DFT results

With GFN1-xTB (tight binding), we obtain for trigonal GeSi₃C₄ (P3m1, #156) a lowest optical phonon at the zone centre (negative if imaginary) of 132.2 cm⁻¹.

With SevenNet-0 (machine-learned potential), we obtain for tetragonal Mo₅RuAl₂ (P4̄m2, #115) a lowest optical phonon at the zone centre (negative if imaginary) of 114.4 cm⁻¹.

Calculations on hcp In (P63/mmc) with PBEsol yield a density of states within about 0.2 eV of the Fermi level of 0.462 states/eV per atom and a mean Fermi velocity of 13.40 10⁵ m/s.

Calculations on trigonal Zn₂Mn₂SeTe₃ (P3m1, #156) with WC yield a formation energy of -0.13 eV/atom.

Experiment gives HfCo (Pm-3m) a volume of 15.84 Å³/atom (diffraction). Calculations on CsCl-type HfCo with SevenNet-0 (machine-learned potential) yield a volume of 15.7 Å³/atom.

With PBE+D3(BJ), we obtain for orthorhombic GeSi₂O₆ (C222, #21) (ε_[001] = -0.75%, uniaxial) a volume of 14.6 Å³/atom.

With PBEsol, we obtain for 18R-zinc(II) sulfide (ε_[0001] = +1%, uniaxial) a mean transverse strain of -0.241 %.

With PBE, we obtain for orthorhombic K₂Au₂I₃Cl₃ (Fmm2, #42) a formation energy of -0.89 eV/atom.

With PET-OMat-S (machine-learned potential), we obtain for cubic In₃GaP₄ (P4̄3m, #215) (ε_biax = -3% in the (001) plane, all other strains zero) an energy relative to the unstrained cell of 20.89 meV/atom and a mean in-plane stress, positive in tension of -4.771 GPa.

With PBE, we obtain for orthorhombic Be₃CuO₄ (Amm2, #38) (remark: without LO-TO splitting) a highest zone-center phonon frequency of 828 cm-1.

Calculations on monoclinic Ti₂Ni₂GeSi (P2₁/m, #11) ((010) in-plane biaxial strain of +1%) with r2SCAN yield a volume of 13.5 Å³/atom.

With MACE-MPA-0 (machine-learned potential), we obtain for cubic KCu₃MnS₄ (P4̄3m, #215) ((001) in-plane biaxial strain of -0.75%) an energy relative to the unstrained cell of 0.297 meV/atom and a mean in-plane stress, positive in tension of -0.301 GPa.

With PBEsol, we obtain for orthorhombic Sr₃ZrSn₂O₉ (Cmmm, #65) ((010) in-plane biaxial strain of -1%) an energy relative to the unstrained cell of 2.884 meV/atom and a mean in-plane stress, positive in tension of -3.192 GPa.

Calculations on Fe4CoMnNi2 (P4/mmm) with MACE-MPA-0 (machine-learned potential) (remark: without LO-TO splitting) yield a highest zone-center phonon frequency of 254 cm-1.

With SevenNet-0 (machine-learned potential), we obtain for orthorhombic Zr₃HfO₈ (Pmm2, #25) a formation energy of -3.38 eV/atom.

With r2SCAN, we obtain for B2 cobalt monoaluminide (Pm3̄m, #221) ((110) in-plane biaxial strain of +1%) a volume of 11.4 Å³/atom.

Measurements on unstrained GaSb (zincblende, F-43m) find a band gap of 0.81 eV (4 K). Calculations on zinc-blende GaSb (F-43m) (-2.4% uniaxial strain along [001], other dimensions held) with HSE06@PBE (remark: doubtful: the step to a band edge, which was taken from another method's bands, may not hold here) yield a calculated smallest direct gap of 1.069 eV.

Calculations on tetragonal Ga₂AlAs₃ (I4̄m2, #119) ((001) in-plane biaxial strain of +2%) with GFN1-xTB (tight binding) yield an energy relative to the unstrained cell of 4.289 meV/atom and a mean in-plane stress, positive in tension of 1.401 GPa.

With PBE, we obtain for 4H hexagonal elemental silver (P63/mmc starting geometry) a density of states within about 0.2 eV of the Fermi level of 0.267 states/eV per atom and a mean Fermi velocity of 13.87 10⁵ m/s.

With PBEsol, we obtain for LaYGa2O6 (P4/mmm) (at 3 GPa) a change in volume of -1.456 %.

With PBE, we obtain for tetragonal GeSiO₄ (P4̄2₁m, #113) a volume of 8.9 Å³/atom.

Calculations on Zn3HgSTe3 (P3m1) with PET-OMat-S (machine-learned potential) yield a bulk modulus of 42 GPa.

With PBE, we obtain for zinc-blende BP (F-43m) (+1.5% uniaxial strain along [111]) an energy relative to the unstrained cell of 3.235 meV/atom and a uniaxial stress, positive in tension of 5.810 GPa.

Calculations on tetragonal TiCd (P4/nmm, #129) with r2SCAN yield a density of states within about 0.2 eV of the Fermi level of 0.576 states/eV per atom.

Calculations on orthorhombic GaAlAsSb (Pmm2, #25) ((001) in-plane biaxial strain of -2%) with PBE yield a lowest optical phonon at the zone centre (negative if imaginary) of 63.76 cm⁻¹.

With PBEsol, we obtain for rhombohedral InGaZnO₄ (indium gallium zinc oxide) (R3m, #160) (ε_[0001] = -3.6%, uniaxial) an energy relative to the unstrained cell of 8.577 meV/atom and a uniaxial stress, positive in tension of -6.202 GPa.

Calculations on rhombohedral In₂PI (R3m, #160) with PBE+D3 yield a mean electron effective mass of 0.42 m_e.

Calculations on VWGe2Si2 (P4/mmm) (+1% biaxial strain in the (001) plane) with optB86b-vdW yield a calculated band gap of 0.00 eV.

Calculations on trigonal Ga₅Al₃N₈ (P3m1, #156) with PET-MAD-S 1.6 (machine-learned potential) yield a volume of 11.0 Å³/atom.

Calculations on rhombohedral InGa₃Sb₄ (R3m, #160) with PBE yield a lowest optical phonon at the zone centre (negative if imaginary) of 30.13 cm⁻¹.

With PBE, we obtain for cubic RbSnF₃ (Pm3̄m, #221) (at the lattice parameters of CsSnF₃) a calculated band gap of 1.86 eV.

In the lab, LiCaAlF6 (P-31c) shows an optical gap of 10.7 eV (optical absorption edge). With LDA, we obtain for LiCaAlF6 (P-31c) a calculated band gap of 7.54 eV.